DFT results

Ga3Al3P4N2 (space group P3m1), -1.2% biaxial strain in the (11-20) plane; PBE0; calculated band gap E_g 1.4 eV
Nb₂Se₃ (space group No. 11), +4.5% shear strain between [001] and [010]; DFT-PBEsol; calculated band gap E_g 0.0 eV; vs experiment: unstrained Nb2Se3 (P21/m): band gap 0 eV (a metal, no gap)
TlOBr (space group No. 59), on the lattice of TlOCl; HSE06+D3(BJ); calculated band gap E_g 1.6 eV
Sr₂FeCuO₄ (space group No. 12), at 3 GPa; DFT-HSE06; calculated band gap E_g 2.5 eV
MgAgAlSe₃ (space group No. 8), -3% uniaxial strain along [010]; r2SCANh; calculated band gap E_g 1.9 eV
C₈H₁₈N₂Te₄ (space group No. 12), +0.75% biaxial strain in the (100) plane; HSE12; calculated band gap E_g 1.5 eV
Rh₃Co₄Ru (space group No. 8); DFT-HSE06; calculated band gap E_g 0.0 eV
Rh₃Ni₃Cu₂Al₈ (space group No. 123); HSEsol; calculated band gap E_g 0.0 eV
CaAuGa₆ (space group No. 123), +3% biaxial strain in the (001) plane; DFT-r2SCAN; calculated band gap E_g 0.0 eV
GaAl₅N₅Sb (space group No. 156), +2.25% biaxial strain in the (0001) plane, other dimensions held; DFT-HSE06; calculated band gap E_g 0.0 eV
TiNiAl6 (space group C2), -0.8% uniaxial strain along [100]; DFT-HSE06; calculated band gap E_g 0.0 eV
NaBe2Zn2P3 (space group R3m), R3m order with 67% unlike pairs; PBE0-1/3; calculated band gap E_g 2.2 eV
TiW2AlC2 (space group P63/mmc); SCAN+rVV10; calculated band gap E_g 0.0 eV
MgCdSn₂O₄ (space group No. 65); DFT (LDA); calculated band gap E_g 0.0 eV
Ge₃Se (space group No. 63); DFT-HSE06; calculated band gap E_g 0.0 eV
BaLaMn₂S₅ (space group No. 123), at 2 GPa; DFT-HSE06; calculated band gap E_g 0.0 eV
BaZn₇O₈ (space group No. 156); DFT (LDA); calculated band gap E_g 0.9 eV
Zn4SnGeO8 (space group C2/m); DFT-r2SCAN; calculated band gap E_g 1.6 eV
In₂Pb₇ (space group No. 162), on the lattice of In2Sn7; DFT-r2SCAN; calculated band gap E_g 0.0 eV
Nb₈Os (space group No. 139); SCAN; calculated band gap E_g 0.0 eV
scheelite lutetium vanadate, -0.8% biaxial strain in the (001) plane; DFT-HSE06; calculated band gap E_g 4.3 eV; vs experiment: unstrained LuVO4 (I41/amd): band gap 3.79 eV (normal-incidence reflectance maximum)
Zr5SSe5Te4 (space group P3m1); rev-vdW-DF2; calculated band gap E_g 0.0 eV
TiMnAg₆ (space group No. 123); BEEF-vdW; calculated band gap E_g 0.0 eV
ordered Ga₀.₅Al₀.₅Bi (space group No. 186); HSE06+D3(BJ); calculated band gap E_g 0.0 eV
Cr₃Au₇ (space group No. 12); HISS (remark: not the ground state); calculated band gap E_g 0.0 eV
TaAu₂ (space group No. 65); DFT-PBEsol; calculated band gap E_g 0.0 eV
Ba₂AuN (space group No. 63), -2% biaxial strain in the (001) plane; DFT-PBEsol; calculated band gap E_g 0.0 eV
Ag₄CuAuNb₂Te₈ (space group No. 119), at 4.5 GPa; revPBE0; calculated band gap E_g 2.2 eV
Na₂H₂Te (space group No. 15); sX-LDA; calculated band gap E_g 3.1 eV
Ta6CrOsRu4 (space group Immm); r2SCAN+SOC; calculated band gap E_g 0.0 eV
Pb₅MgSe₃Te₃ (space group No. 156), -1.5% biaxial strain in the (11-20) plane; DFT-HSE06; calculated band gap E_g 0.8 eV
BiSeCl (bismuth selenide chloride) (space group No. 11); HSE06+D3; calculated band gap E_g 1.8 eV